* Pd2Pt2Te3SeS4, free-standing 2D crystal: PBEsol (remark: doubtful) ionization potential (IP) 5.00 eV
* lithium tantalate [C2/m]: RPBE computed E_gap 4.29 eV [observed: LiTaO3 (R3c): band gap 4.7 eV]
* BePdF6 [R-3], Cu_Pd center, 1 in 4: PET-OMat-S (machine-learned potential) substitution energy 1.13 eV
* Ti2GeO6 [C2]: SevenNet-l3i5 (machine-learned potential) cell volume per atom 18.4 Å3/atom
* zinc-blende cadmium telluride [F-43m]: PBE+D4 shear modulus (VRH average) 12.53 GPa, E_VRH 34.00 GPa, C11 49.27 GPa, C12 34.78 GPa, C44 18.07 GPa, νH 0.357 [observed: shear modulus 13.9 GPa (polycrystal), Young's modulus 37 GPa (zincblende), C11 55.7 GPa (zincblende), C12 36.81 GPa (zincblende, 298 K), C44 19.94 GPa (zincblende, 298 K), Poisson's ratio 0.4]
* yttrium oxide [P-42_1c]: PBEsol cell volume per atom 17.5 Å3/atom [observed: Y2O3 (Ia-3): volume 14.91 Å³/atom (diffraction)]
* rutile tin dioxide [P4_2/mnm], (001) face, 4.8 Å film: PBE0@PBE CBM depth below vacuum 5.27 eV [observed: SnO2 (P42/mnm): electron affinity 4.3 eV]
* Sn2HfGeN4 [Cm], In substituting for Ge, 1 in 4: PBE lattice parameter a 9.617 Å, unit cell dimension b 5.929 Å, unit cell dimension c 5.402 Å, average distance from the impurity site to the 4 nearest atoms 2.152 Å, relative change in mean atomic volume 2.117 %
* Hg2SSe [Pmn21]: PBEsol (remark: doubtful) shear modulus (VRH average) 14.39 GPa, E_VRH 39.69 GPa, νH 0.379, longitudinal wave velocity of the polycrystalline aggregate 3.076 km/s, transverse wave speed cT in a polycrystalline solid 1.357 km/s, ΘD (elastic) 151.6 K
* LaTh3Zn2 [Fmm2], (110) surface, 7.3 Å film: r2SCAN+SOC (remark: doubtful: it includes the strain energy of another functional's geometry) specific surface energy 1.16 J m-2
* InGaAl2O6 [R3], Pb_Al center (site 2 of 2), 1 in 8: PBE+D3(BJ) total spin moment per cell 0.926 μ_B, max. atomic spin moment ms 0.409 μ_B
* Zn2SeTe [P-4m2], P_Te center, 1 in 8: PBEsol lattice parameter a 4.112 Å, unit cell dimension c 5.796 Å, average distance from the impurity site to the 4 nearest atoms 2.296 Å, relative change in mean atomic volume -2.483 %
* Ta2Si [I4/mcm], Ge substituting for Si, 1 in 8: PBE substitution energy 0.86 eV
* Sc2AlN3 [I4/mmm], (110) face, 6.6 Å film: rev-vdW-DF2 ionization potential (IP) 3.89 eV
* SnPb2SiCGe3 [Amm2], (010) face, 20.7 Å film: r²SCAN N(E) within ~0.2 eV of EF 0.283 states/eV per atom
* Hf2SnSO5, free-standing 2D crystal: PBEsol average distance from each atom to its closest neighbor 2.126 Å, z_max − z_min of the atomic positions 2.663 Å, lattice parameter a 3.266 Å, unit cell dimension b 16.99 Å, average distance from S to its 3 nearest neighbors 2.524 Å, average distance from O to its 3 nearest neighbors 2.099 Å
* Zr2CN [P4/mmm], (110) face, 9.3 Å film: PBE workfunction 2.84 eV
* hafnium germanate [Cmmm], neutral Ge_Hf center, under -0.8% of biaxial strain in the (010) plane (on the ordered crystal's own axes), 24-atom cell, from the pure elements: MACE-MPA-0 (machine-learned potential) ΔEf 5.57 eV
* NiAgCu2Al2 [P4mm]: PBE lattice parameter a 3.037 Å, unit cell dimension c 8.791 Å, calculated density 7.121 g/cm^3, average distance from each atom to its closest neighbor 2.552 Å, smallest interatomic separation 2.483 Å
* Al5InN6 [P31m]: PBE cell volume per atom 11.4 Å3/atom
* Bi2Sb2SeSTe4, Sn_Sb center (site 2 of 2) in a sheet, 1 in 4: PBE (remark: doubtful) workfunction 5.57 eV
* Lu2AlGaB8 [Amm2], (010) face, 13.8 Å film: PBEsol N(E) within ~0.2 eV of EF 0.270 states/eV per atom
* Ni2MnGa, (100) film, about 8 Å thick ({110} on the underlying tetragonal axes), with Sc for the outermost Mn: r²SCAN magnetic moment 0.57 μ_B/atom
* Ge9Si [R3m], In substituting for Ge (site 4 of 9), 1 in 36: GFN1-xTB (tight binding) computed ε(lowest unoccupied) − ε(highest occupied) 0.000 eV